Simulation summary

At the vdW-DF2 level, DyVO4 [I41/amd] (remark: 4f levels left out) shows a calculated band-gap energy of 2.73 eV. Experiment gives DyVO4 (I41/amd) a band gap of 3.72 eV (powder, diffuse reflectance).

At the r2SCAN+U level, CoF2 [P4_2/mnm, No. 136] shows an a-axis length of 4.689 Å and a lattice constant c of 3.189 Å. Measurements on it find a = 4.695, c = 3.18 Å (rutile).

At the r²SCAN level, full-Heusler MnCo2Si shows a ΔHf of -0.49 eV atom⁻¹. As measured, it has a formation enthalpy of -169 kJ/mol (at 298 K, by direct synthesis calorimetry).

According to PBE+D3, FeK2Ge3Se8 [P2_1, No. 4] (remark: D3 may have made this false) has a calculated band-gap energy of 0.08 eV. Experimentally, it has a band gap of 1.95 eV (monoclinic).